Benchmark for huntite-type HoAl3(BO3)4

### Volume
| source | value | notes |
|---|---|---|
| experiment | 9.00 Å³/atom | 100 K, diffraction |
| DFT (r2SCAN) | 8.95 Å³/atom | calculated |
| DFT-PBE | 9.22 Å³/atom | calculated |
| hybrid DFT (HSE06) | 8.94 Å³/atom | calculated |